DFT results

TaMnSi in Pnma by r²SCAN => atomic volume 13.9 Å^3/atom
LaNi₂P₂ in P4/nmm by r²SCAN => atomic volume 15.4 Å^3/atom; vs measured: LaNi2P2 (I4/mmm): volume 15.47 Å³/atom (diffraction)
SrZn₂P₂ in I4/mmm by r²SCAN => atomic volume 20.0 Å^3/atom
La₃Ni₃Al₂ in Pnma by r²SCAN => atomic volume 21.8 Å^3/atom
WNiB in Pnma by r²SCAN => atomic volume 10.2 Å^3/atom
K₂MgSnTe₄ in I4̄2m by r2SCAN+rVV10 => atomic volume 33.7 Å^3/atom
indium tellurate in P4₂/mnm by r²SCAN => atomic volume 12.4 Å^3/atom
MgNiGa₅ in P4/mmm by r²SCAN => atomic volume 16.2 Å^3/atom
NbCo9Al2 in P4/mmm by r²SCAN => atomic volume 11.8 Å^3/atom
Nb₂WAu in Cmmm by r²SCAN => atomic volume 17.1 Å^3/atom
MnGa₂SbO₈ in Cmmm by r2SCAN+U => atomic volume 10.2 Å^3/atom
MgPd₂Ga in Cmcm by r²SCAN => atomic volume 15.0 Å^3/atom